crystal; space group; theory; result; experimental value
alpha-WB; -; vdW-DF3-opt2; atomic volume 10.4 Å³/atom; volume 10.27 Å³/atom (diffraction)
paraelectric SbSI; Pnma; HSEsol, Reuss's bound, as under hydrostatic pressure; bulk elastic modulus 15 GPa; -
MgFe2O4; Imma; LDA; "lattice parameter along the a axis 5.693 Å; cell length b 5.896 Å; lattice parameter c 8.052 Å"; -
iseite (Mn2Mo3O8); -; r2SCAN+U; atomic volume 11.5 Å³/atom; volume 11.50 Å³/atom (diffraction)